First-principles data

boron arsenide (space group Fm-3m)
functional: PET-OMat-S (machine-learned potential)
V/N: 12.2 Å³ per atom
experiment: BAs (F-43m): volume 13.63 Å³/atom (diffraction)

Al2 As1 Cu1 Se2 (space group I-4m2)
functional: DFT-LDA
theoretical Eg: 0.80 eV

Ba4 Bi1 O1 P1 (space group I4mm), shear strain of +1.5% between the [100] and [001] directions
functional: r2SCAN meta-GGA
theoretical Eg: 0.90 eV

Al2 Se1 Te1 (space group C2)
functional: r2SCAN meta-GGA
V/N: 22.7 Å³ per atom